Calculated properties

Sn$_{2}$HfS$_{4}$Se$_{2}$ in Cm, No. 8, -2.4% biaxial strain in the (001) plane
functional: PBEsol0
calculated E$_{g}$^dir: 2.223 eV

K$_{2}$TeBr$_{4}$I$_{2}$ in C2/m, No. 12
functional: DFT-r2SCAN
remark: without LO-TO splitting
top zone-centre optical mode: 184 cm^-1

Cu2NiZrO4 in P2/m
functional: DFT-r2SCAN
crystal density: 5.746 g cm⁻³
average nearest-neighbour interatomic distance: 1.890 Å
lattice parameter a: 5.288 Å
unit-cell parameter b: 3.230 Å
c: 6.007 Å
lattice angle β of the conventional cell: 106.2 °

GaAl4N5 in Imm2, +1% uniaxial strain along [100]
functional: DFT-PBEsol
lowest zone-centre optic mode frequency (negative when imaginary): 157.0 cm^-1
lattice thermal conductivity (κ$_{xx}$ + κ$_{yy}$ + κ$_{zz}$)/3 at 300 K: 100.1 W/m-K
average κ$_{L}$ at 300 K (isotopically pure): 103.2 W/m-K

ZnAg$_{2}$GeS$_{2}$Te$_{2}$ in Fmm2, No. 42
functional: DFT (LDA)
calculated band-gap energy: 0.0 eV

PtRhSi in F-43m
functional: DFT-r2SCAN
crystal density: 12.20 g cm⁻³
average nearest-neighbour interatomic distance: 2.434 Å
lattice parameter a: 5.620 Å
avg. NN distance at the Rh site (4 neighbors): 2.434 Å

ordered Mg$_{0.4}$Hg$_{0.2}$Zn$_{0.4}$Se in I$\bar{4}$m2, No. 119, at 1.5 GPa
functional: DFT-PBEsol
calculated E$_{g}$^dir: 0.959 eV

Ba2BiNbO6 in C2/m, +1.6% uniaxial strain along [001]
functional: revM06
calculated E$_{g}$^dir: 4.906 eV
experiment: Ba2BiNbO6 (double perovskite, R-3): smallest direct gap = 3.24 eV (film, UV-vis transmission and reflection)

W$_{3}$Si$_{5}$Ge in C2, No. 5
functional: DFT-r2SCAN
max. Γ phonon freq. (computed cell): 416.2 cm^-1
excess enthalpy over a mechanical mixture of P6222 WSi$_{2}$ and P6222 WGe$_{2}$: 17.41 meV per atom

Ni$_{3}$Ta in Pmmn, No. 59
functional: DFT (LDA)
electronic DOS in a window of about ±0.2 eV centered on the Fermi energy: 0.615 states/eV per atom

strontium tungstate (SrWO$_{4}$) in P2/c, No. 13
functional: DFT-r2SCAN
remark: doubtful: it includes the strain energy of another functional's geometry
ΔE relative to I41/a: 62.32 meV per atom

yttrium gold fluoride YAuF6 in R-3
functional: WC
remark: doubtful: it relaxed to a cell whose proportions differ from the given one's by over 8%
calculated band-gap energy: 0.0 eV

Al$_{4}$GaBAs$_{6}$ in Cm, No. 8
functional: DFT-r2SCAN
crystal density: 4.153 g cm⁻³
average nearest-neighbour interatomic distance: 2.331 Å
lattice parameter a: 20.37 Å
unit-cell parameter b: 3.893 Å
c: 6.436 Å
lattice angle β of the conventional cell: 90.08 °

L12 MnNi3 in Pm-3m, +1% uniaxial strain along [001]
functional: DFT (LDA)
magnetic moment per atom: 1.1 μ_B/atom
experiment: unstrained MnNi3 (Cu3Au(L1_2) type, ordered, Pm-3m): saturation moment per atom = 1.1 μB (extrapolated to 0 K, highest reported value)

KSbTe2 in P4mm
functional: DFT-r2SCAN
formation energy from the elements: -0.5 eV atom⁻¹

Fe$_{2}$Pt$_{5}$Ni in I4/mmm, No. 139, -3.6% biaxial strain in the (001) plane, other dimensions held
functional: DFT (LDA)
magnetic moment per atom: 1.0 μ_B/atom

barium hexafluorogermanate (BaGeF$_{6}$) in R$\bar{3}$m, No. 166, on the lattice of BaSiF6
functional: DFT-HSE06
calculated band-gap energy: 8.7 eV

BaAu2P4 in Fddd, -1% biaxial strain in the (010) plane
functional: DFT-PBEsol
calculated E$_{g}$^dir: 0.536 eV

Ta2V2W3 in R-3m
functional: DFT (LDA)
electronic DOS in a window of about ±0.2 eV centered on the Fermi energy: 0.999 states/eV per atom

ordered BaSe$_{0.8}$Te$_{0.2}$ in Immm, No. 71
functional: GW (G0W0 from HSE06)
calculated E$_{g}$^dir: 3.197 eV

La3AlS in Pm-3m
functional: DFT-PBEsol
lowest zone-centre optic mode frequency (negative when imaginary): 38.47 cm^-1

CrPb$_{2}$SbO$_{6}$ in C2/m, No. 12
functional: DFT-PBEsol
Debye temperature from elastic constants: 390.6 K

Ga$_{6}$P$_{3}$As$_{2}$Sb in Pmm2, No. 25
functional: DFT-PBEsol
lowest zone-centre optic mode frequency (negative when imaginary): 46.83 cm^-1

rubidium silanide (RbSiH$_{3}$) in P2$_{1}$/m, No. 11
functional: GW (G0W0 from r2SCAN)
calculated band-gap energy: 4.0 eV